Calculated properties

Within LDA, the (100) surface plane of Al4As2InP3 in Imm2, orthorhombic (thickness t = 8.0 Å) is found to have a computed min. direct gap of 1.501 eV.

The (110) surface plane of CsKSe in F-43m, cubic (thickness t = 5.7 Å) was studied in WC, where its E_vac − E_VBM equals 3.0 eV.

Within PBE, the (11-20) surface of Be2YNbSi2 in P-3m1 (3.7 Å film) is found to have a work function of 4.1 eV.

Within LDA, a sheet of δ-GaSe in P63mc (3 layers) is found to have an E_vac − E_VBM of 5.5 eV. Experiment gives GaSe (P-6m2) an ionisation energy of 5.4 eV (ultraviolet photoemission in ultrahigh vacuum).

The (010) surface plane of wurtzite-derived magnesium germanium nitride (thickness t = 6.6 Å) was studied in PBE0@PBE, where its E_vac − E_CBM equals 2.7 eV.

Within PBE, neutral antisite N on the C sublattice in CHf2N in P4/mmm, tetragonal (32-atom supercell, referenced to the pure elements) (remark: doubtful: it includes the strain energy of another functional's geometry) is found to have an E_f of -1.5 eV.

Within PET-MAD-S 1.6+D3(BJ) (machine-learned potential), an Al atom occupying a Cd lattice site in chalcopyrite CdSb2Sn (1-in-8 doping, with +0.75% equibiaxial strain parallel to (001)) is found to have a ΔE_sub of 0.1 eV.

Within PBE+D3(BJ), BGaN4Zn3 in Cc, monoclinic is found to have an average volume per atom of 12 Å³/atom.

The (100) surface plane of NbO5Ta in Pmn21, orthorhombic (thickness t = 9.5 Å) was studied in LDA, where its specific surface energy equals 0.9 J m-2.

Within WC, an In atom occupying a Si lattice site (site 4 of 10) in GeSi5 in P3m1, trigonal (10% In doping) (remark: doubtful) is found to have a net spin magnetic moment per cell of 0.319 μ_B and a max. atomic spin moment m_s of 0.077 μ_B.

Within r2SCAN, a W atom occupying a Nb lattice site in CHfNNb in R3m, rhombohedral (1 out of 7) is found to have a ΔE_sub of 1.9 eV.

PdSe2 in Pa-3 was studied in WC (remark: doubtful: it includes the strain energy of another functional's geometry), where its formation energy equals -0.3 eV/atom.

Within PBE0@PBE, cubic cadmium difluoride is found to have a computed min. direct gap of 6.302 eV. Measurements on it find a smallest direct gap of 8.4 eV.

Within LDA, a sheet of tetragonal FeTe in P4/nmm (3 layers) is found to have a net magnetization of 1.2 μ_B/atom.

Within MACE-MPA-0 (machine-learned potential), AlCInO in P3m1, trigonal is found to have a min. optical phonon freq. at Γ (imag. as negative) of -48.09 cm-1.

PbS2SeSn2 in Cmcm, orthorhombic was studied in PBEsol (remark: doubtful: the cell and its end members may not have kept one structure), where its mixing enthalpy with respect to I4/mmm Pb3S2Se and I4/mmm Sn3S2Se equals -0.615 meV/atom.

The neutral O interstitial in rock-salt muriate of potash (32-site supercell) was studied in PBE, where its computed width of the largest electronic gap close to E_F equals 3.264 eV and its computed energy gap between occupied and unoccupied states equals 3.264 eV. Measurements on undoped KCl (Fm-3m) find a band gap of 8.2 eV.

Within PBE, the (11-20) surface plane of hexagonal molybdenum monophosphide (thickness t = 11.3 Å) is found to have a D(E) averaged from about 0.2 eV below to about 0.2 eV above E_F of 0.747 states/eV per atom.

The (11-20) surface plane of AuGeLu in P63mc, hexagonal (thickness t = 4.4 Å) was studied in PBE, where its specific surface energy equals 1.1 J m-2.

Within PBE, a (010) thin film of Au2CsRbSe2 (approximately 11 Å thick, indexed in the ordered unit cell, with Na on the outermost Rb sites) is found to have an E_vac − E_VBM of 4.2 eV.

Within LDA, the (10-10) surface plane of wurtzite indium monoantimonide (thickness t = 15.9 Å) (remark: doubtful: it includes the strain energy of another functional's geometry) is found to have a specific surface energy of 0.4 J m-2.

Within r2SCAN, the (100) surface plane of GePd2Si in P21, monoclinic (thickness t = 14.8 Å) (remark: doubtful: it includes the strain energy of another functional's geometry) is found to have a specific surface energy of 0.6 J m-2.

cubic perovskite calcium metastannate in Pm-3m, cubic was studied in r2SCAN, where its computed energy band gap equals 2.6 eV. When CaSnO3 (Pnma) is measured, the band gap is 4.6 eV (powder, diffuse reflectance).

Within PBEsol, the (11-20) surface plane of CdS2Zn in R3m, rhombohedral (thickness t = 9.8 Å) is found to have a specific surface energy of 0.4 J m-2.

Within PBE+U, cobalt metastannate (CoSnO3) in R3c, rhombohedral (remark: not the ground state) is found to have a net magnetization of 0.6 μ_B/atom.

An O atom occupying a C lattice site (next to 3 Nb and 2 Ta) in C2NbTa in P-6m2, hexagonal (6.25% O doping) was studied in optB88-vdW, where its D(E) averaged from about 0.4 eV below to about 0.4 eV above E_F equals 0.429 states/eV per atom.

Within LDA, an As atom occupying a Sn lattice site in Ge7Sn in Pmm2, orthorhombic (1 out of 4) (remark: doubtful) is found to have a ΔE_sub of 0.2 eV.

Within PBE0@PBE, the (100) surface plane of hafnium(IV) oxide (HfO2) in P42/nmc, tetragonal (thickness t = 7.1 Å) is found to have a computed min. direct gap of 6.337 eV. In the lab, bulk HfO2 (phase not stated) shows a smallest direct gap of 5.9 eV.

MoSeTe in Cm, monoclinic was studied in PBE+D3(BJ), where its formation energy equals -0.5 eV/atom.

Within PBE, a (100) thin film of LaScTe (approximately 9 Å thick, indexed in the ordered unit cell, with W on the outermost Sc sites) is found to have an average distance from each atom to its closest neighbor of 2.852 Å, a vertical height h between the lowest and highest atoms of 7.548 Å and a nearest-neighbour separation between a substitutional atom and the host film of 2.752 Å.

The (001) surface of IrCoSi2 in P21 (13.7 Å film) was studied in PBEsol, where its specific surface energy equals 1.8 J m-2.

Within r2SCAN, a Sb atom occupying a Se lattice site (next to 2 Ta and 1 Zr) in a sheet of HfSe6TaZr (1 out of 18) is found to have a work function of 5.0 eV.